Calculations on CsNaGeF6 in No. 149 with hybrid DFT (HSE06) yield an average electron effective mass of 0.59 m_e.

Calculations on LiCd2GaSe4 in No. 82 with DFT-PBEsol yield a lattice parameter a of 5.867 Å, a c-axis length of 11.80 Å, a density of 5.048 g/cm^3 and an average nearest-neighbour interatomic distance of 2.484 Å.

Calculations on CuFe2Se4 in C2/m with PBEsol+DMFT yield a largest long-lived d-shell local moment in the paramagnetic state of 0.746 Bohr magnetons, a maximum instantaneous local moment of a d shell of 1.856 Bohr magnetons and a m*/m_band of 1.767.

Calculations on Al5Sb3Te3 in No. 25 (+0.5% biaxial strain in the (001) plane) with PET-OMat-S+D3(BJ) (machine-learned potential) yield a strain energy per atom of 0.318 meV per atom and a mean in-plane stress σ∥ (positive = tensile) of 0.330 GPa.

Calculations on Y6CSb2S3 in No. 12 with SG4 yield a mean atomic volume of 23.1 Å³/atom.

Calculations on Ga2AlB2As5 in Cm (-0.5% biaxial strain in the (010) plane) with MACE-MPA-0 (machine-learned potential) yield a strain energy per atom of 0.459 meV per atom and a mean in-plane stress σ∥ (positive = tensile) of -0.768 GPa.

With DFT (r2SCAN), we obtain for YPdGa in No. 189 (-1.6% biaxial strain in the (0001) plane) a lattice parameter a of 7.218 Å, a c-axis length of 3.851 Å, a density of 7.598 g/cm^3, an average nearest-neighbour interatomic distance of 2.758 Å, a d_min(Y–first shell) of 2.910 Å and a d_max from Y to its first coordination shell of 3.225 Å.

Calculations on InGeBi in No. 62 with DFT (r2SCAN) (remark: doubtful) yield a DOS within ~0.4 eV of EF of 0.446 states/eV per atom.

Calculations on CaTeO4 in No. 88 with DFT-PBEsol yield a bulk modulus of 85 GPa.

With hybrid DFT (HSE06), we obtain for K2Ti4O9 in No. 12 (+2.4% uniaxial strain along [010]) a calculated bandgap energy of 4.84 eV. In experiments on unstrained K2Ti4O9 (C2/m), the band gap is 3.54 eV (optical absorption edge).

With MACE-MPA-0 (machine-learned potential), we obtain for Na4Y2ScInTe8 in C2/m a mean atomic volume of 31.4 Å³/atom.

Calculations on Ta2V3Rh in No. 166 with SevenNet-0 (machine-learned potential) yield a C44 of 35.26 GPa, a VRH Poisson's ratio of 0.411, a longitudinal wave speed cL in a polycrystal of 4.935 km s⁻¹, a transverse elastic wave velocity in the polycrystal of 1.916 km s⁻¹ and a Debye temperature (elastic) of 260.3 K.

Calculations on CaHgGe in No. 186 with DFT (LDA) yield a DOS within ~0.2 eV of EF of 0.099 states/eV per atom and a total energy with respect to the P63/mmc structure of -59.76 meV per atom.

Calculations on BaPbSn2O6 in No. 38 (+1% biaxial strain in the (001) plane) with DFT (r2SCAN) yield a d_max from Ba to its first coordination shell of 3.121 Å and a strain perpendicular to the (001) plane of -0.774 %.

With BEEF-vdW, we obtain for CrRuFe2 in P4/mmm (+0.8% uniaxial strain along [110]) (remark: doubtful) a net magnetic moment μ of 0.64 μ_B/atom.

Calculations on K2PdHg2Cl8 in No. 12 with hybrid DFT (HSE06) yield a formation enthalpy of -1.15 eV atom⁻¹.